Calculated properties

According to r²SCAN0, ScTaO4 (P-4m2) (on the lattice of AlTaO4) has a calculated energy band gap of 5.22 eV.

According to PET-OMat-S (machine-learned potential), Y$_2$Sc$_6$CN (Fm$\bar{3}$m) has a cell volume per atom of 20.6 A^3/atom.

At the PET-OMat-S (machine-learned potential) level, Co$_4$Zr$_4$Sb$_3$As (P$\bar{4}$3m) shows a longitudinal sound speed in the polycrystalline material of 5.547 km/s, a v$_t$ (polycrystal) of 3.210 km/s and a Debye temperature derived from elastic moduli of 402.1 K.

At the rSCAN level, AlGaScInO$_6$ (R3) (remark: doubtful) shows a hole eff. mass (directional harmonic avg.) of 2.140 m₀.

At the rev-vdW-DF2 level, SiSH$_2$ (P4/mmm) shows a lowest zone-centre optic mode frequency (negative when imaginary) of -111.9 cm⁻¹.

According to vdW-DF-C09, β-H$_2$NiO$_2$ (+1.5% (0001) biaxial strain) has a lowest zone-centre optic mode frequency (negative when imaginary) of 329.9 cm⁻¹.

At the PET-OMat-S (machine-learned potential) level, MoWSi$_4$ (P2) (+0.5% (100) biaxial strain) shows a cell volume per atom of 13.7 A^3/atom.

According to DFT-PBE, B20 FeSi (-0.5% (111) biaxial strain) (remark: doubtful: the gap is so narrow that the bands may be crossed or inverted) has a calculated energy band gap of 0.14 eV. In the lab, unstrained FeSi (P213) shows a band gap of 0.04 eV (approximate value, correlation-induced gap).

According to DFT-r2SCAN, TiFeLa$_2$S$_6$ (Fm$\bar{3}$m) has a cell volume per atom of 19.6 A^3/atom.

At the DFT-PBE level, ZrBaSb$_6$ (C2/m) shows a shortest Sb–neighbor distance in the first coordination shell of 2.873 angstrom and a longest center-to-vertex distance in the Sb coordination polyhedron of 3.071 angstrom.

According to MEAM (force field), L12 Ni$_3$Pt (Pm$\bar{3}$m) (at 2 GPa) (remark: without LO-TO splitting) has a maximum zone-center phonon frequency (no LO-TO splitting) of 283 cm⁻¹.

According to PBE+D3(BJ), Hf$_3$S$_4$Se$_2$ (P3m1) has a B$_0$ of 39 GPa.

According to MACE-MPA-0 (machine-learned potential), Hf2Ti2VN5 (I4/mmm) (+2% biaxial strain in the (001) plane) has a ΔE vs. the undeformed cell of 12.59 meV per atom and a mean in-plane normal stress in the tension-positive convention of 9.249 GPa.

According to DFT-PBE, SnSiGeAs$_4$ (P2) (-0.5% (001) biaxial strain) has an a of 5.413 angstrom, a cell parameter along the b axis of 11.28 angstrom, a lattice constant c of 5.697 angstrom, a mass per unit volume of 4.955 g/cm3, a mean nearest-neighbor separation of 2.475 angstrom and a shortest Ge–neighbor distance in the first coordination shell of 2.497 angstrom.

According to rev-vdW-DF2, Mo2SeTe3 (Imm2) (-1% biaxial strain in the (010) plane) has a calculated energy band gap of 0.72 eV.

At the DFT-r2SCAN level, orthorhombic Ba10InAl10Bi (Pmm2) shows a formation energy of -0.44 eV/atom.

According to TPSS, SnGe (P2/c) has a formation energy of 0.08 eV/atom.

According to DFT-PBEsol, a sheet of CoO2 has a work function φ of 7.60 eV.

According to SCAN, H$_2$MnFeO$_4$ (Pmc2$_1$) (at 2 GPa) has a magnetic moment per atom of 0.12 μB per atom.

At the PBE+rVV10L level, In$_3$SbSe$_3$Te$_3$ (Pm) shows a DOS within ~0.2 eV of E$_F$ of 0.184 states/eV per atom.

At the DFT-PBEsol level, B2 RuAl (Pm$\bar{3}$m) shows a DOS within ~0.2 eV of E$_F$ of 0.789 states/eV per atom, a Voigt–Reuss–Hill shear modulus of 116.1 GPa, a Hill Young's modulus E$_H$ of 296.4 GPa, an elastic stiffness coefficient c$_{11}$ of 342.8 GPa, an elastic stiffness coefficient c$_{12}$ of 159.4 GPa and an elastic stiffness coefficient c$_{44}$ of 136.0 GPa. In the lab, it shows a shear modulus of 106 GPa (polycrystal, experimental column of Table 8) and a Young's modulus of 271 GPa (polycrystal, experimental column of Table 8).

At the PET-OMat-S (machine-learned potential) level, CoRu$_4$ (P$\bar{3}$m1) shows a Voigt–Reuss–Hill shear modulus of 156.0 GPa, a Hill Young's modulus E$_H$ of 391.4 GPa, an elastic stiffness coefficient c$_{11}$ of 492.3 GPa, an elastic stiffness coefficient c$_{12}$ of 159.2 GPa, an elastic stiffness coefficient c$_{13}$ of 143.2 GPa and an elastic stiffness coefficient c$_{33}$ of 516.0 GPa.

At the PBE+D3(BJ) level, ZrSn$_4$S$_2$Se$_8$ (P$\bar{3}$m1) (at 6 GPa) shows a calculated energy band gap of 0.00 eV.

At the DFT-PBEsol level, PbGeSSe (Pmc2$_1$) (-0.5% (010) biaxial strain) (remark: doubtful) shows a CBM effective mass of 0.22 m₀.

At the SevenNet-0 (machine-learned potential) level, ScBN$_2$ (R$\bar{3}$m) shows a cell volume per atom of 8.1 A^3/atom.

According to B3LYP, Ti$_3$ZrO$_8$ (Immm) has a calculated energy band gap of 3.76 eV.

According to vdW-DF, Ta4GeC3 (P-43m) (remark: without LO-TO splitting) has a maximum zone-center phonon frequency (no LO-TO splitting) of 649 cm⁻¹.

At the PET-OMat-S (machine-learned potential) level, PbSnSSe (Pmm2) (-1.5% uniaxial strain along [001]) shows a ΔE vs. the undeformed cell of 0.570 meV per atom and a uniaxial stress σ (positive in tension) of -0.452 GPa.

According to PET-MAD-S 1.6 (machine-learned potential), AlInSbAs (Pmm2) has a B$_0$ of 54 GPa.

According to EAM (force field), Al$_6$TaTi (Cmmm) (-3% (001) biaxial strain) (remark: doubtful: it relaxed to a cell whose proportions differ from the given one's by over 8%) has a cell volume per atom of 16.4 A^3/atom.

At the DFT-PBE level, ferroelectric orthorhombic ZrO$_2$ (under uniaxial strain of -0.8% in the [001] direction) (remark: doubtful) shows a CBM effective mass of 2.16 m₀.

According to DFT-PBE, TiLi$_4$O$_4$ (Cmcm) (ε = +1% along [001], all other strain components zero) (remark: doubtful) has a hole eff. mass (directional harmonic avg.) of 2.059 m₀.